BaZnBi2 [I4/mmm] by vdW-DF2 → calculated energy gap 0.00 eV; vs observed: band gap = 0 eV (a metal, no gap)
Pb3P2Se6 [P-3], +2% uniaxial strain along [1-100] by SevenNet-l3i5 (machine-learned potential) → V/N 29.8 Å^3/atom
Na2InBiCl6 [R3] by PBEsol → CBM effective mass 1.25 m₀
SiH4 [I-43m] by optPBE-vdW → V/N 14.1 Å^3/atom
orthorhombic perovskite BiInO3 [Pna21], -0.8% uniaxial strain along [010] by r2SCAN → cell length a 5.996 Å, b-axis lattice constant 5.592 Å, unit-cell parameter c 8.434 Å, mass density 8.733 g/cm³, average nearest-neighbour interatomic distance 2.163 Å, minimum first-shell coordination distance d_min of O 2.143 Å; vs observed: BiInO3 (Pna21): a = 5.955, b = 5.602, c = 8.386 Å (diffraction, on the paper's own axes)
ZrPt3Se5Te3 [P3m1], +1.5% shear strain between [11-20] and [1-100] by HSE06 → average DOS within approximately ±0.4 eV of the Fermi level 0.211 states/eV per atom
Al2Si2O7 [P21/m] by SevenNet-0 (machine-learned potential) (remark: without LO-TO splitting) → highest Γ-point phonon frequency 1092 1/cm
hexagonal diamond Si [P63/mmc] by PBEsol → calculated energy gap 0.30 eV; vs observed: band gap = 1.2 eV (4-layer polytype, optical transmission)
MgPb2I6 [C2/m] by MS-PBEl → calculated lowest direct bandgap 3.030 eV
GdAgOTe [P4/nmm] by HSE06 → calculated energy gap 2.12 eV
HgZn2SeTe2 [P3m1] by HSE06 → calculated lowest direct bandgap 0.645 eV
orthorhombic GeS [Pnma], +1.8% shear strain between [010] and [001] by LDA → strong optical absorption onset E_onset at 10 μm⁻¹ 1.830 eV, reflectance (589 nm) 44.13 %, n(589 nm) 4.660, n(193 nm) 1.234, k (193 nm) 2.466; vs observed: unstrained GeS (Pnma): refractive index = 3.267 (at 589 nm)
AsBi [C2/m] by PBEsol → mass density 8.530 g/cm³, average nearest-neighbour interatomic distance 2.677 Å, cell length a 7.673 Å, b-axis lattice constant 4.158 Å, unit-cell parameter c 7.251 Å, lattice angle β of the conventional cell 107.1 °
VPd5 [Cmmm], -0.8% biaxial strain in the (100) plane by r2SCAN → calculated energy gap 0.00 eV
Y3FeInS7 [P63] by r2SCAN → calculated lowest direct bandgap 1.269 eV
TaCrIr6 [P4/mmm] by LDA (remark: without LO-TO splitting) → highest Γ-point phonon frequency 219 1/cm